First-principles data

- orthorhombic iron aluminum silicide (Fe$_{5}$Al$_{2}$Si) (Fmmm): PBEsol cell length a 5.553 Å, unit-cell parameter b 5.556 Å, c-axis lattice parameter 11.22 Å
- tetragonal intermetallic Ta$_{4}$WRu$_{3}$ (I4/mmm): r2SCAN cell length a 4.491 Å, c-axis lattice parameter 12.66 Å
- titanium niobium germanide (Ti$_{2}$NbGe$_{6}$), (001) thin film, t$_{film}$ ≈ 14 Å, surface ∥ parent {0001}_hex: PBEsol cell length a 4.901 Å, unit-cell parameter b 8.475 Å, avg. NN distance r$_{NN}$ 2.631 Å, distance between the outermost atomic planes 11.44 Å
- L12 Pt3Sn (Pm-3m), In substituting for Pt, 1 in 24: r2SCAN cell length a 4.042 Å, mean distance between the dopant and its 12 nearest neighbours 2.873 Å, ΔV/V (per-atom volumes) 1.226 %
- triclinic Co$_{2}$B$_{2}$O$_{5}$ (cobalt pyroborate) (P$\bar{1}$), In-for-Co substitution (site 2 of 2), 1 out of 8: HSE06 cell length a 3.218 Å, unit-cell parameter b 6.192 Å, c-axis lattice parameter 9.351 Å, mean distance between the dopant and its 6 nearest neighbours 2.148 Å, ΔV/V (per-atom volumes) 2.673 %
- monoclinic scandium palladium silicide (Sc$_{5}$Pd$_{4}$Si$_{6}$) (C2/m), Ti-for-Sc substitution (12-fold site), 1 out of 10: r2SCAN cell length a 13.72 Å, unit-cell parameter b 9.473 Å, c-axis lattice parameter 3.955 Å, mean distance between the dopant and its 12 nearest neighbours 2.863 Å, ΔV/V (per-atom volumes) -1.207 %
- Nb2WS4Se2 (Cm): r2SCAN+D3(BJ) cell length a 5.749 Å, unit-cell parameter b 9.981 Å, c-axis lattice parameter 6.479 Å, theoretical density 6.134 g/cm^3, avg. NN distance r$_{NN}$ 2.452 Å, lattice angle β of the conventional cell 107.3 deg
- AlB2-type MgB2 (P6/mmm), Re substituting for Mg, 1 in 24: r2SCAN cell length a 3.062 Å, c-axis lattice parameter 3.490 Å, mean distance between the dopant and its 12 nearest neighbours 2.429 Å, ΔV/V (per-atom volumes) -0.964 %
- tetragonal barium gallium aluminum germanide (Ba$_{2}$Ga$_{3}$Al$_{4}$Ge) (P$\bar{4}$m2), Bi-for-Ge substitution, 1 out of 4: r2SCAN cell length a 4.647 Å, c-axis lattice parameter 10.76 Å, mean distance between the dopant and its 4 nearest neighbours 2.844 Å, ΔV/V (per-atom volumes) 2.087 %
- hexagonal intermetallic NbAu$_{2}$ (P6/mmm), Re-for-Au substitution, 5.56% Re substitution: r2SCAN cell length a 4.643 Å, c-axis lattice parameter 2.761 Å, mean distance between the dopant and its 11 nearest neighbours 2.823 Å, ΔV/V (per-atom volumes) -0.141 %
- Nb3WMo2 (Imma): r2SCAN cell length a 4.559 Å, unit-cell parameter b 6.447 Å, c-axis lattice parameter 13.65 Å, theoretical density 10.83 g/cm^3, avg. NN distance r$_{NN}$ 2.783 Å, minimum interatomic distance 2.779 Å
- orthorhombic plutonium cobalt silicide (PuCo$_{2}$Si$_{2}$) (Fmmm), Ni-for-Co substitution, 1 out of 12: PBEsol cell length a 5.384 Å, unit-cell parameter b 5.394 Å, c-axis lattice parameter 9.766 Å, mean distance between the dopant and its 4 nearest neighbours 2.280 Å, ΔV/V (per-atom volumes) 0.097 %
- chalcopyrite copper aluminum diselenide, Sn-for-Cu substitution, 1 out of 10: r2SCAN cell length a 5.671 Å, c-axis lattice parameter 11.11 Å, mean distance between the dopant and its 4 nearest neighbours 2.861 Å, ΔV/V (per-atom volumes) 3.317 %
- Nb5MoSn2 (P-4m2), V substituting for Nb (site 1 of 2), 10% V: r2SCAN cell length a 5.236 Å, c-axis lattice parameter 5.242 Å, mean distance between the dopant and its 14 nearest neighbours 3.029 Å, ΔV/V (per-atom volumes) -1.520 %
- orthorhombic Ag$_{3}$PSe$_{4}$ (Pmn2$_{1}$): r2SCAN cell length a 7.962 Å, unit-cell parameter b 7.341 Å, c-axis lattice parameter 6.674 Å
- rhombohedral titanium silicide (Ti$_{5}$Si) (R32): r2SCAN cell length a 5.033 Å, c-axis lattice parameter 13.27 Å, theoretical density 4.578 g/cm^3, avg. NN distance r$_{NN}$ 2.729 Å, minimum interatomic distance 2.674 Å
- monoclinic hafnium tantalum nitride (HfTa$_{3}$N$_{6}$) (P2$_{1}$/m), S-for-N substitution (site 6 of 6), 1 out of 24: r2SCAN cell length a 8.572 Å, unit-cell parameter b 3.104 Å, c-axis lattice parameter 8.856 Å, mean distance between the dopant and its 6 nearest neighbours 2.464 Å, ΔV/V (per-atom volumes) 2.681 %
- 2H-niobium disulfide: r2SCAN+rVV10 cell length a 3.338 Å, c-axis lattice parameter 12.04 Å [experiment: a = 3.33, c = 11.95 Å (X-ray diffraction)]
- hexagonal intermetallic CaMg$_{3}$ (P6$_{3}$/mmc): r2SCAN cell length a 6.846 Å, c-axis lattice parameter 5.295 Å
- URuSb (P-62m), Ir substituting for Ru (next to 3 Sb and 6 U), 1 in 9: PBEsol cell length a 7.274 Å, c-axis lattice parameter 3.942 Å, mean distance between the dopant and its 9 nearest neighbours 2.895 Å, ΔV/V (per-atom volumes) 0.344 %
- triclinic InAl$_{3}$B$_{2}$As$_{6}$ (P1), Ga-for-B substitution (site 1 of 2), 1 out of 8: r2SCAN cell length a 3.884 Å, unit-cell parameter b 6.731 Å, c-axis lattice parameter 10.42 Å, mean distance between the dopant and its 4 nearest neighbours 2.543 Å, ΔV/V (per-atom volumes) 1.575 %
- rhombohedral YAlO$_{3}$ (yttrium orthoaluminate) (R$\bar{3}$c), Ti-for-Y substitution, 1 out of 8: r2SCAN cell length a 5.234 Å, c-axis lattice parameter 12.71 Å, mean distance between the dopant and its 3 nearest neighbours 2.119 Å, ΔV/V (per-atom volumes) -0.355 %
- monoclinic Ga$_{2}$AlInTe$_{2}$S$_{2}$ (Cm): rev-vdW-DF2 cell length a 6.831 Å, unit-cell parameter b 3.951 Å, c-axis lattice parameter 16.23 Å, theoretical density 4.555 g/cm^3, avg. NN distance r$_{NN}$ 2.547 Å, mean interatomic distance between tellurium and its 3 nearest neighbouring atoms 2.647 Å
- wurtzite-derived zinc silicon nitride, Sb-for-Zn substitution, 1 out of 8: HSE06 cell length a 5.280 Å, unit-cell parameter b 6.377 Å, c-axis lattice parameter 5.083 Å, mean distance between the dopant and its 4 nearest neighbours 2.358 Å, ΔV/V (per-atom volumes) 3.904 %